DFT results

Crystal & Space group & expt. & Functional & Atomic volume [Å^3/atom] \\
\hline
phenakite-type lithium tetrafluoroberyllate & - & volume 10.82 Å³/atom (diffraction) & optB88-vdW & 10.9 \\
cubic ZrO2 & Fm-3m & volume 10.99 Å³/atom (diffraction) & vdW-DF-cx & 10.9 \\